Simulation summary

RhAuRuAl (Pmmm), at 9 GPa; MACE-MPA-0 (machine-learned potential); volume per atom 14 Å³/atom
ordered Sn0.125Si0.375Ge0.5 (P-43m); PBEsol; volume per atom 23 Å³/atom
Nb2Ru9Ta (P-3m1), (10-10) plane strained biaxially by -0.8%; PET-OMat-S (machine-learned potential); volume per atom 15 Å³/atom
FeSi-type OsSi (P213); CHGNet 0.3.0 (machine-learned potential); volume per atom 14 Å³/atom; vs experimental value: volume = 13.22 Å³/atom (diffraction)
BaO6SrTi2 (Fm-3m); rVV10; volume per atom 13 Å³/atom
Co2F8KRb (Pmmn); PBE+U; volume per atom 15 Å³/atom
Cd2ClSb (R-3m); r²SCAN; volume per atom 27 Å³/atom
stannite Cu2HgGeS4 (I-42m); PBEsol; volume per atom 20 Å³/atom; vs experimental value: volume = 19.84 Å³/atom (diffraction)